[PBE0@PBE] TaBiCs₄Cl₁₂ in R3̄m, rhombohedral: calculated E_gap = 3.05 eV
[PBE0@PBE] NbTaK₂O₆ in R3m, rhombohedral: calculated E_gap = 4.66 eV; vs expt.: KTa0.5Nb0.5O3 (alloy): band gap = 3.6 eV
[rSCAN] BiSbN2Cl2 in Cmmm: calculated E_gap = 0.00 eV
[PBEsol] Ge₄Te₃Se in Pm3̄m, cubic: calculated E_gap = 0.00 eV
[PBEsol0] brookite TiO2 in Pbca: calculated E_gap = 4.54 eV; vs expt.: band gap = 3.2 eV (brookite)
[GFN1-xTB (tight binding)] GaB₃N₃As in Pmm2, orthorhombic, at 2 GPa (remark: doubtful: it relaxed to a cell whose proportions differ from the given one's by over 8%): calculated E_gap = 0.29 eV
[PBE+D3] nitratine (sodium nitrate) in R3̄c, rhombohedral, -1% biaxial strain in the (0001) plane: calculated E_gap = 2.80 eV
[PBE+D3(BJ)] Cd3Cu5 in Pmm2: calculated E_gap = 0.00 eV
[r2SCAN+rVV10] WHfCSi in R3m, rhombohedral, -0.8% biaxial strain in the (0001) plane: calculated E_gap = 0.00 eV
[PBEsol] MoTi₃Si₃Ge in Pm, monoclinic, +2% biaxial strain in the (001) plane: calculated E_gap = 0.00 eV
[PW91] GeSiO₄ in Cmmm, orthorhombic, +1% uniaxial strain along [100]: calculated E_gap = 3.00 eV
[r2SCAN] InTlBi2 in P3m1: calculated E_gap = 0.00 eV
[HSE06@PBE] MgZn3O4 in P3m1: calculated E_gap = 3.09 eV; vs expt.: Mg0.25Zn0.75O (alloy, wurtzite, P63mc): band gap = 3.8 eV (film, 300 K, optical absorption)
[SCAN] Sn₄Cu in Ccce, orthorhombic: calculated E_gap = 0.00 eV
[optB88-vdW] Si₇C in P4̄3m, cubic, -1.6% biaxial strain in the (111) plane: calculated E_gap = 0.00 eV
[PBE0@PBE] Ge₄S₂SeTe in Pm, monoclinic: calculated E_gap = 1.47 eV
[HSE06] HgLi₆O₄ in P4₂/nmc, tetragonal: calculated E_gap = 3.29 eV
[LDA] Cu2O in Pn-3m: calculated E_gap = 0.58 eV; vs expt.: band gap = 2.2 eV (0 K)
[PBE] HfCSe₄ in C2/m, monoclinic: calculated E_gap = 0.00 eV
[SCAN] cadmium oxide, 2D form: calculated E_gap = 0.25 eV
[HSE06@PBE] NbTaAg₂O₆ in R3, rhombohedral: calculated E_gap = 3.99 eV
[PBEsol] W₃Nb in Cmmm, orthorhombic, -3% biaxial strain in the (001) plane: calculated E_gap = 0.00 eV
[GW (G0W0 from PBE)] delafossite copper indium oxide in R3̄m, rhombohedral: calculated E_gap = 1.47 eV
[optB88-vdW] Nb₂HfN₃ in P3̄m1, trigonal, at 2.5 GPa: calculated E_gap = 0.00 eV
[mBJ] AlScGaInO₆ in Cm, monoclinic, +1.5% biaxial strain in the (001) plane: calculated E_gap = 4.58 eV
[r2SCAN] A15 Ti₃Sb: calculated E_gap = 0.00 eV; vs expt.: band gap = 0 eV (A15, a metal, no gap)
[PBEsol0] magnesium titanate in R3̄, rhombohedral, on the lattice of MgSnO3: calculated E_gap = 5.72 eV; vs expt.: unstrained MgTiO3 (R-3): band gap = 3.7 eV (298 K)
[r2SCAN0] V₆Na₃N₁₁ in P4bm, tetragonal, +2.4% biaxial strain in the (100) plane: calculated E_gap = 2.41 eV
[HSE06@PBE] GaAlIn₂SSe₃ in P3m1, trigonal, -1.6% uniaxial strain along [1-100]: calculated E_gap = 1.44 eV
[rSCAN] MoReTe4, sheet: calculated E_gap = 0.00 eV
[GW (G0W0 from PBE)] rutile zinc fluoride, +1.5% uniaxial strain along [001]: calculated E_gap = 6.79 eV; vs expt.: unstrained ZnF2 (P42/mnm): band gap = 7.0 eV
[HSE06@PBE] Ba2BiTaO6 in Pmm2: calculated E_gap = 3.00 eV; vs expt.: Ba2BiTaO6 (R-3): band gap = 3.2 eV (film, 40 nm, optical absorption)